Hf5Nb2Ti5 [#6], superlattice, 1/1 stacking
functional: PBE
mean nearest-neighbour (NN) distance of titanium for a coordination number of 12: 3.048 Å
mean nearest-neighbour (NN) distance of hafnium for a coordination number of 12: 3.080 Å

HfN4W2Zr [#187], superlattice, 2/2 stacking
functional: PBE
density of states within about 0.4 eV of the Fermi energy: 0.190 states/eV per atom

AlSbO3 [Pm-3m]
functional: PBEsol+D3(BJ)
calculated VBM–CBM gap: 1.1 eV

Br3CsV [#194]
functional: r2SCAN+rVV10
remark: not the ground state
magnetization M: 0.6 μB per atom

GeSSeSn [#6], superlattice, 2/2 stacking
functional: PBE
mean nearest-neighbour (NN) distance of sulfur for a coordination number of 6: 2.878 Å
mean nearest-neighbour (NN) distance of selenium for a coordination number of 6: 2.954 Å

SeTe2Y2, isolated sheet, parallel bilayer, Te-on-Te stacking
functional: r2SCAN+D3(BJ)-ATM
electron affinity: 4.9 eV

MoS2Se2Ti2W [#156], superlattice, 2/2 stacking
functional: PBEsol
volumetric mass density: 8.200 g/cm³
mean nearest-neighbour distance: 2.456 Å
a-axis lattice constant: 3.250 Å
unit-cell parameter c: 26.45 Å
mean nearest-neighbour (NN) distance of molybdenum for a coordination number of 6: 2.517 Å
mean nearest-neighbour (NN) distance of tungsten for a coordination number of 6: 2.521 Å

CdZnSSe [P3m1]
functional: PBEsol
atomic volume: 24 Å^3/atom

wurtzite indium phosphide
functional: revPBE
calculated VBM–CBM gap: 0.6 eV
experimental value: InP (wurtzite, P63mc): band gap 1.49 eV (nanostructure, 10 K, transient Rayleigh scattering)

SSeSn, isolated sheet, 2L, θ = 180°, S atop Se
functional: LDA
remark: doubtful
electron affinity: 5.4 eV

Au2Bi2Cl2NP [#160], superlattice, 1/1 stacking
functional: vdW-DF-cx
density of states within about 0.4 eV of the Fermi energy: 0.373 states/eV per atom

alpha-titanium
functional: TPSS
calculated VBM–CBM gap: 0.0 eV
experimental value: band gap 0 eV (a metal, no gap)

C2SnTa [#156], superlattice, 2/2 stacking
functional: WC
remark: doubtful: it includes the strain energy of another functional's geometry
ΔH_f: 0.5 eV per atom

NiPtSi2 [#31]
functional: r²SCAN
remark: doubtful: it includes the strain energy of another functional's geometry
ΔH_f: -0.5 eV per atom

gallium selenide (GaSe), isolated sheet, 2L, θ = 180°, Se atop Se
functional: revPBE+D3(BJ)
bilayer binding energy: 0.303 J m⁻²

AlGa3N2P2 [#8]
functional: PBEsol
ΔH_f: -0.4 eV per atom

Fe2SeTe [#187]
functional: PBEsol
magnetization M: 1.1 μB per atom

CGeSi6Sn4 [#31], superlattice, 2/2 stacking
functional: PET-OMAD-S (machine-learned potential)
G_H: 33.48 GPa
E_VRH: 86.46 GPa

tetragonal barium peroxide
functional: PBE+D3
effective mass of electrons: 0.56 m₀

cadmium chloride (CdCl2), isolated sheet, 2L, θ = 180°, Cl atop Cd
functional: PBE+D3(BJ)
a-axis lattice constant: 3.847 Å
mean nearest-neighbour distance: 2.657 Å
distance between the outermost atomic planes: 8.830 Å
centre-to-centre interlayer spacing: 5.910 Å

C2GePb4Si [#6], superlattice, 1/1 stacking
functional: PET-MAD-S 1.6 (machine-learned potential)
ΔH_f: 1.0 eV per atom

GeS4Sb2, isolated sheet
functional: PBE+SOC
remark: doubtful
ionization potential: 5.1 eV

AlAsGaP [#25], superlattice, 1/1 stacking
functional: PBE
direction-averaged hole mass m_h (harmonic mean): 0.217 m₀

Al2HfSb2V [#22]
functional: MACE-MPA-0 (machine-learned potential)
Γ-point frequency of the computational cell's topmost phonon branch: 269.5 cm⁻¹